Task: estimate the DFT (LDA) result for the (001) surface of CrSi [P213] (9.1 Å film) (remark: doubtful).
Answer: work function 4.63 eV
In the lab, CrSi (P213) shows a work function of 3.47 eV (298 K).

Task: estimate the PW91 result for an orthorhombic CSn(001) slab [Pnnm, no. 58] (5.3 Å thin film).
Answer: work function 4.43 eV

Q: What does DFT-PBE give for a CsCl-type AlNi(110) slab (6.1 Å thin film)?
A: The work function is 4.74 eV.
Experiment gives it a work function of 4.81 eV (CsCl structure (B2), (110) face, photoemission low-energy cutoff).

Task: estimate the optB88-vdW result for a tetragonal NbP(100) slab [I4₁md, no. 109] (10.0 Å thin film).
Answer: work function 4.97 eV

Q: What does DFT-PBEsol give for a tetragonal CuTh₂(101) slab [I4/mcm, no. 140] (6.7 Å thin film)?
A: The work function is 3.30 eV.

Task: estimate the DFT-PBEsol result for a delta′-NTi₂(110) slab (5.8 Å thin film).
Answer: work function 3.34 eV

Task: estimate the DFT (r2SCAN) result for the (110) surface of LiBi [P4/mmm] (9.4 Å film).
Answer: work function 3.73 eV

Task: estimate the DFT (r2SCAN) result for a CsCl-type FeTi(110) slab (6.2 Å thin film) (remark: doubtful).
Answer: work function 4.60 eV

Task: estimate the DFT (LDA) result for a C49-Si₂Ti(001) slab (8.9 Å thin film).
Answer: work function 4.67 eV
Experiment gives Si2Ti (Fddd) a work function of 4 eV.

Task: estimate the DFT-PBEsol result for an orthorhombic CoP(100) slab [Pnma, no. 62] (7.5 Å thin film).
Answer: work function 5.15 eV

Q: What does r2SCAN+D3(BJ)-ATM+SOC give for a 2D slab of hexagonal Se₂Ta [P6₃/mmc, no. 194] (number of layers: 3)?
A: The work function is 5.51 eV.
Experimentally, Se2Ta (P63/mmc) has a work function of 5.5 eV (film, 4 layers, in-situ ultraviolet photoemission).

Task: estimate the DFT-PBE result for a trigonal CNNb₄S₂(112̄0) slab [P3̄m1, no. 164] (5.0 Å thin film).
Answer: work function 3.77 eV